Benchmark for monoclinic CoC2O4·2H2O

Volume: calculated: r2SCAN+U+rVV10 8.95 Å³/atom | experiment: 9.56 Å³/atom (298 K, diffraction)